Rb₂CuAuCl₆ (I4/mmm) by r²SCAN → r2SCAN high-frequency relative permittivity 17.24
RbFePdF6 (F-43m) by HSE → maximum magnetic moment on an individual atom 4.08 Bohr magnetons, net magnetization 0.25 T
Ni₂TeO₆ (P3̄1m) by r²SCAN → density ρ 6.51 g cm⁻³, energy relative to the most stable decomposition products 92 meV per atom, cohesion energy 4.14 eV atom⁻¹, N(EF) 0.27 per eV per atom
beta-RuP4 (P-1), start: r²SCAN by G0W0 from r2SCAN → smallest direct quasiparticle gap from G0W0 on top of r2SCAN 1.81 eV, ΔEg (direct minus fundamental, G0W0 from r²SCAN) 0.19 eV [measured: band gap 0.64 eV (h, triclinic, powder, 400 to 550 K, thermal gap, twice the resistivity activation energy, resistivity vs temperature)]
LaPt₂Sn₂ (P6₃/mmc) by r²SCAN → formation energy -0.91 eV atom⁻¹
MnCoGe (F4̄3m) by r²SCAN → maximum magnetic moment on an individual atom 3.39 Bohr magnetons, net magnetization 0.00 T, magnitude of the spin polarisation P at the Fermi energy 0.0 %, energetic preference for ferromagnetism over the lowest-lying alternative ordering -155 meV per magnetic atom [measured: MnCoGe (Pnma): saturation moment per atom 1.29 μB (polycrystal, 2 K, magnetometry to 7 T); MnCoGe (hexagonal Ni2In-type, P63/mmc): ordered moment 2.4 μB (for Mn, NMR)]
Na₂Ga₂SiS₆ (Fdd2) by r2SCAN+rVV10 → formation energy -1.02 eV atom⁻¹
NaMnCrO₄ (P4₁22) by r2SCAN+U → V/N 10.9 Å^3/atom
Li₂SiTeO₆ (C2) by PBEsol, harmonic → lowest Γ-point optical phonon frequency (PBEsol, negative if imaginary) 39 cm-1, PBEsol wavenumber of the highest mode at q = 0 with no LO-TO correction 791 cm-1, lowest cell-doubling zone-boundary phonon frequency from PBEsol (imaginary frequencies given as negative) 21 cm-1, largest imaginary phonon frequency from PBEsol (shown as negative, 0 if none) 0 cm-1, maximum phonon frequency (PBEsol) 803 cm-1, centroid of the PBEsol phonon density of states 448 cm-1
(H3O)2LiAlF6 (P-3m1) by GW (G0W0 from r2SCAN) → calculated band gap 12.41 eV
CaS·2H₂O (P4mm) by r2SCAN+rVV10 → V/N 10.2 Å^3/atom
MnO (P6̄m2) by r2SCAN+U → formation energy -1.89 eV atom⁻¹ [measured: MnO (Fm-3m): formation enthalpy -93 kcal/mol (298 K)]